## YCuSnTe3 (Pnma)
r2SCAN+rVV10 results
conduction-band effective mass: 0.49 m0

## LaMgGeH (P4/nmm)
r²SCAN results
opaque-surface solar absorptance α_sol: 49 %
daylight transmittance of a 10 nm film: 19 %
spectral extent of optical hyperbolicity: 0.00 eV
mean imaginary dielectric constant ε₂ due to interband transitions at wavelengths of 800 to 2500 nm: 14

## Ca4PdSn8 (Pmm2)
r²SCAN results
zz component of the Pd electric-field-gradient tensor in its principal axis system: -1.53 ×10²¹ V/m²
asymmetry parameter of the electric field gradient at Pd: 0.03
magnitude of CQ(Pd): 24.5 MHz
maximum palladium nuclear quadrupole resonance (NQR) frequency: 7.34 MHz

## AgIrF6 (C2/m)
r²SCAN results
mean atoms-in-molecules (AIM) charge on Ag: 0.99 e
mean atoms-in-molecules (AIM) charge on Ir: 2.46 e
mean atoms-in-molecules (AIM) charge on F: -0.57 e

## UNb2O6 (C2/m)
r2SCAN+U results
occupation n_6d per U atom: 1.3
band center ε_6d − E_VBM of occupied U states: -5.68 eV
occupation n_5f per U atom: 2.7
band center ε_5f − E_VBM of occupied U states: -1.43 eV
occupation n_4d per Nb atom: 2.8
band center ε_4d − E_VBM of occupied Nb states: -4.49 eV

## Ce2Ge3O9 (P-1)
r2SCAN+U results
pressure coefficient of the band gap dE_g/dP: -9.3 meV/GPa
calculated band gap volume deformation potential: 1.34 eV
calculated volume deformation potential of the minimum direct band gap: 1.39 eV
log-log slope of magnetic moment versus volume: 0.06
bulk modulus (K): 144 GPa

## Ti3Ru4Zn (R-3m)
r²SCAN results
mean imaginary dielectric constant ε₂ due to interband transitions at wavelengths of 800 to 2500 nm: 32

## Ta2TeSe2 (C2/m)
r2SCAN+rVV10 results
real dielectric function ε1(633 nm): 7.1
imaginary permittivity ε″ at 633 nm: 10

## PuCl3 (P6_3/m)
r2SCAN+U results
heat of formation: -2.46 eV/atom
experimental value: formation enthalpy = -959.8 kJ/mol (solution calorimetry)

## Mg4PtSn (C2/c)
r²SCAN results
elastic modulus c44: 19.9 GPa
elastic modulus c55: 19.0 GPa
elastic modulus c66: 8.8 GPa
elastic modulus c15: 9.0 GPa
elastic modulus c25: -10.5 GPa
elastic modulus c35: -25.1 GPa

## Sr2CuPtO6 (R-3)
r²SCAN results
Js: 0.29 T
P(EF): -99 %

## RbNp2Cl8 (P-1)
r2SCAN+rVV10 results
magnetic moment per atom: 0.64 μ_B/atom

## CaRh2In2 (P4/mbm)
r²SCAN results
spectral extent of optical hyperbolicity: 0.00 eV
mean imaginary dielectric constant ε₂ due to interband transitions at wavelengths of 800 to 2500 nm: 23

## CoPt (P4/nmm)
r²SCAN results
log-log slope of magnetic moment versus volume: 0.50
bulk modulus (K): 239 GPa

## BaIrGa (P4/nmm)
r2SCAN+rVV10 results
occupation n_5p per Ba atom: 5.9
occupied Ba 5p band centre relative to EF: -13.78 eV
occupation n_5d per Ir atom: 8.2
occupied Ir 5d band centre relative to EF: -2.46 eV
occupation n_4s per Ga atom: 1.4
occupied Ga 4s band centre relative to EF: -6.33 eV

## CsTc3Se4Br2 (P2_1/c)
r2SCAN+rVV10 results
occupation n_5p per Cs atom: 6.0
band center ε_5p − E_VBM of occupied Cs states: -7.73 eV
occupation n_4d per Tc atom: 5.8
band center ε_4d − E_VBM of occupied Tc states: -2.87 eV
occupation n_4p per Se atom: 4.3
band center ε_4p − E_VBM of occupied Se states: -2.83 eV